Computed values

Calculations on a neutral Al vacancy (next to 4 As) in Al4PAs3 [Amm2] (64-atom cell) with DFT-PBEsol yield an average displacement of first-nearest-neighbor atoms away from the defect site of -0.267 Å and a largest displacement of a host atom of 0.280 Å.
With DFT-r2SCAN, we obtain for a neutral native Rb interstitial in Cs₂Rb₂Cl₃Br [#25] (in-plane biaxial strain of +0.8%, (100)-oriented ({110} in the tetragonal setting), supercell size 32 atoms, elemental reference states) (remark: doubtful: it includes the strain energy of another functional's geometry) a formation enthalpy of 2.58 eV.
With DFT-PBEsol, we obtain for the (100) SrCa₅ surface [#12] (slab thickness = 6.5 Å) a vacuum work function of 1.49 eV.
Calculations on the (001) facet of indium (In) [#229] (slab thickness = 7.6 Å) with DFT-r2SCAN (remark: doubtful: it includes the strain energy of another functional's geometry) yield an E_surf of 0.38 J/m2. Experimentally, In (I4/mmm) has a mean surface energy of 0.63 J/m² (generally measured just below the melting point).
Calculations on the (101) Ni₂TlS₂ surface [#139] (slab thickness = 3.6 Å) with DFT-r2SCAN yield a mean nearest-neighbour distance of 2.324 Å, a slab thickness between the outermost nuclei of 2.443 Å and a minimum interatomic distance of 2.090 Å.
Calculations on a neutral N vacancy (site 2 of 4) in Ge3N4 [P31c] (28-atom cell) with DFT-r2SCAN yield a M_tot per cell of 0.999 μ_B and a maximum atom-resolved spin moment of 0.137 μ_B.
With DFT-PBEsol, we obtain for a Se-for-S substitution in α-Hg₃S₂Cl₂ (1 out of 8) (remark: doubtful: it includes the strain energy of another functional's geometry) an energy of substitution of -0.02 eV.
With DFT-PBEsol, we obtain for Hf substituting for Nb in C14 Laves phase NbFe2 [P63/mmc] (8.33% Hf) (remark: doubtful) a length of lattice vector a of 4.706 Å, a cell length c of 7.751 Å, an average distance from the dopant site to its 16 nearest neighbors of 2.814 Å and a ΔV_atom/V_atom of 0.508 %.
With PBE+D3(BJ), we obtain for P substituting for Se (next to 3 W) in WMoSe2Te2 [Imm2] (25% P) a length of lattice vector a of 3.407 Å, a b lattice parameter of 26.11 Å, a cell length c of 5.827 Å, an average distance from the dopant site to its 3 nearest neighbors of 2.409 Å and a ΔV_atom/V_atom of -2.558 %.
With DFT-PBE, we obtain for the neutral Sn vacancy (next to 5 S and 1 Se) in TiSn₃S₆Se₂ [#8] (24 atoms/cell) an average displacement of first-nearest-neighbor atoms away from the defect site of -0.148 Å and a largest displacement of a host atom of 1.064 Å.
Calculations on a neutral Al antisite on the Pb site in LaAl₂Pb₂ [#164] (30-atom simulation cell, with respect to the elemental phases) with DFT-PBE yield a formation enthalpy of 0.07 eV.
Calculations on fcc cobalt with DFT-PBEsol yield a length of lattice vector a of 3.460 Å, a ρ of 9.446 g cm⁻³, a mean nearest-neighbour distance of 2.447 Å and a minimum interatomic distance of 2.447 Å. Measurements on it find a = 3.537 Å and a density of 8.8 g/cm³ (fcc, 298 K).
With DFT-r2SCAN, we obtain for the (010) surface of PtPdSi2 [Pmn21] (5.6 Å film) (remark: doubtful: it includes the strain energy of another functional's geometry) an E_surf of 1.63 J/m2.
Calculations on the (11-20) surface of CdPb [R-3m] (11.8 Å film) with DFT-PBEsol yield a mean nearest-neighbour distance of 3.133 Å, a slab thickness between the outermost nuclei of 10.15 Å and a minimum interatomic distance of 3.038 Å.
With PBE+D3(BJ), we obtain for a Ga-for-W substitution (next to 3 S and 3 Se) in WMoSSe₃ [#156] (1 out of 6) a length of lattice vector a of 3.272 Å, a cell length c of 25.10 Å, an average distance from the dopant site to its 6 nearest neighbors of 2.572 Å and a ΔV_atom/V_atom of 1.201 %.
With PBE+U, we obtain for RbCuHfN₂ [#115] a calculated energy band gap of 0.52 eV.